Calculated properties

We ran revPBE+D3(BJ) on MgGeN2 in R-3m, no. 166 and found that its calculated electronic band gap is 2.32 eV. Experimentally, MgGeN2 (Pna21) has a band gap of 4.28 eV (film, optical transmittance).
When CsRbSnCl6 in F-43m is calculated with PBE (remark: doubtful), the mh* (harmonic average over directions) is 2.037 m_e.
We ran PBEsol on Ge2Sc2STe4 in Cm, no. 8 (remark: doubtful) and found that its me* is 0.76 m_e.
When CrCl2 in Pnn2 (-2.4% biaxial strain in the (001) plane) is calculated with PBEsol, the mh* (harmonic average over directions) is 4.380 m_e, the maximum local spin moment is 3.237 μB, the E_strain is 2.258 meV atom⁻¹ and the average of the two in-plane principal stresses (tension taken as positive) is -0.774 GPa. Measurements on unstrained CrCl2 (distorted rutile, Pnnm) find an ordered moment of 3.86 μB (for Cr).
When InGa3Te4 in P3m1 is calculated with PBE+D3(BJ), the E_f is -0.28 eV per atom.
When SiO2 in Ima2, no. 46 is calculated with CHGNet 0.3.0 (machine-learned potential), the cell volume per atom is 18.4 Å3/atom. Experiment gives SiO2 (P3221) a volume of 12.55 Å³/atom (diffraction).
We ran PBE on TaVN2 in P-6, no. 174 (at 1.5 GPa) and found that its volumetric strain is -0.522 %.
We ran PBE on Ca2TiRuO6 in I4/m, no. 87 (remark: doubtful) and found that its maximum local spin moment is 1.063 μB.